[DFT (PBEsol)] rhombohedral Au₆TeO₆ [R-3]: minimum optical phonon frequency ω_min at the Γ point (imaginary modes negative) = 47.08 cm⁻¹
[DFT (r2SCAN)] hexagonal Li₅Pt [P-62m]: enthalpy of formation = -0.28 eV atom⁻¹
[PET-OMat-S (machine-learned potential)] tetragonal TaZnPtNi [I-4m2]: elastic stiffness constant C11 = 208.5 GPa, elastic stiffness constant C12 = 213.9 GPa, elastic stiffness constant C13 = 169.3 GPa, elastic stiffness constant C33 = 275.4 GPa, elastic stiffness constant C44 = 66.21 GPa
[HSE06+D3(BJ)] orthorhombic InSbSe₃ [Cmc2₁], +3% uniaxial strain along [100]: calculated minimum direct band gap = 1.319 eV [experimental value: unstrained InSbSe3 (Pnma): band gap 0.92 eV (optical measurement)]